Within HSE12s, GaSb (space group R-3m) (+1% uniaxial strain along [0001]) is found to have a calculated direct band gap of 0.674 eV. As measured, unstrained GaSb (F-43m) has a band gap of 0.8 eV (80 K, optical absorption edge).

Within DFT-PBEsol, ordered Ba0.5Sr1.5Au2Sn (space group C2) is found to have a polycrystalline longitudinal elastic wave velocity vl of 3.080 km/s, a polycrystalline shear wave velocity of 1.599 km/s and a Debye temperature from elastic constants of 177.1 K.

BiNaO6Ti2 (space group P4mm) was studied in MACE-MPA-0+D3(BJ) (machine-learned potential), where its V/N equals 12.4 A^3/atom.

Li2SnF6 (space group P-31m) was studied in SevenNet-0 (machine-learned potential), where its V/N equals 11.4 A^3/atom.

Ge was studied in DFT-r2SCAN, where its V/N equals 22.8 A^3/atom. Measurements on it find a volume of 22.63 Å³/atom (diffraction).

ordered SrTa0.5Nb0.5F7 (space group Pm) (-1.5% biaxial strain in the (001) plane) was studied in DFT-HSE06, where its calculated bandgap energy equals 6.94 eV.

AuPtSi2Sr (space group I-4m2) (on the lattice of SrAuCuSi2) was studied in DFT-PBEsol, where its electrical resistivity at 300 K equals 27.9 μΩ cm.

Within DFT-r2SCAN, STeTl (space group P1) (+0.75% biaxial strain in the (001) plane) is found to have a strain energy per atom of 0.245 meV per atom and a ⟨σ∥⟩ (tension positive) of 0.151 GPa.

SrIn5 (space group P6/mmm) was studied in mBEEF, where its V/N equals 27.6 A^3/atom.

Within PET-OMAD-S (machine-learned potential), Ca2AgY (space group P4mm) is found to have a lowest optical-branch frequency at the BZ center (negative for an imaginary mode) of 89.15 cm-1.

Within PBEsol+D3, CsSnCl2Br (space group Cm) is found to have a V/N of 34.2 A^3/atom.

Within rVV10, S2Se4TiZr2 (space group C2/m) (+1.5% biaxial strain in the (010) plane) is found to have a strain energy per atom of 2.759 meV per atom and a ⟨σ∥⟩ (tension positive) of 1.197 GPa.

Within DFT-PBEsol, AgMgInS3 (space group Cm) (remark: without LO-TO splitting) is found to have a highest Γ-point phonon frequency of 361 cm-1.

Within DFT-r2SCAN, BRh (space group P-6m2) is found to have an average DOS within approximately ±0.2 eV of the Fermi level of 0.301 states/eV per atom, a mean Fermi speed of 3.219 10⁵ m/s, a direction-averaged Drude plasma frequency of 3.169 eV, a basal-plane Drude plasma energy ħω_p of 3.401 eV, a direction-averaged ρλ of 18.18 10⁻¹⁶ Ω m² and a basal-plane ρλ of 15.97 10⁻¹⁶ Ω m².

Within DFT (LDA), CdMg2O3 (space group P-3m1) is found to have a V/N of 10.2 A^3/atom.

AgAl3CuLa (space group P-6m2) (on the lattice of LaAgCuZn3) was studied in DFT-PBEsol, where its electrical resistivity at 300 K equals 15.4 μΩ cm.

ordered Cd0.25Mg0.25Zn0.5Te (space group I-4) was studied in r²SCAN+D3(BJ), where its conduction-band effective mass equals 0.14 mₑ.

Within PET-OMAD-S+D3(BJ) (machine-learned potential), SSe2Y2 (space group R-3m) is found to have an isotropic shear modulus μ (Hill approximation) of 27.08 GPa, a VRH-averaged elastic modulus E of 68.19 GPa, an elastic constant C11 of 103.5 GPa, an elastic constant C12 of 29.23 GPa, an elastic constant C13 of 23.61 GPa and an elastic constant C33 of 71.78 GPa.

Hf3InZn2 (space group P4/mmm) was studied in PET-OMat-S (machine-learned potential), where its V/N equals 19.3 A^3/atom.

Within PET-OMat-S (machine-learned potential), Al2PTi6 (space group P-62m) is found to have a bulk modulus B0 of 120 GPa.

Within DFT-PBEsol, CaGa2Se4 (space group P-42m) is found to have a lowest optical-branch frequency at the BZ center (negative for an imaginary mode) of 58.81 cm-1.

AuCuGeSe4Zn (space group I-4) was studied in DFT-PBEsol, where its ΔEf equals -0.25 eV/atom.

AlPS4 (space group I-4) (+1.5% biaxial strain in the (001) plane) was studied in DFT-r2SCAN (remark: doubtful: two programs disagree under PBEsol), where its Tr(κL)/3 at room temperature equals 8.930 W/(m K), its phonon thermal conductivity perpendicular to the c-axis at room temperature equals 8.537 W/(m K), its c-axis lattice thermal conductivity at room temperature equals 9.718 W/(m K) and its average κL at room temperature (isotopically pure) equals 9.012 W/(m K).

K2Se4TaTl (space group I-42m) (-3.6% biaxial strain in the (001) plane) was studied in DFT-PBEsol, where its static εr equals 13.6.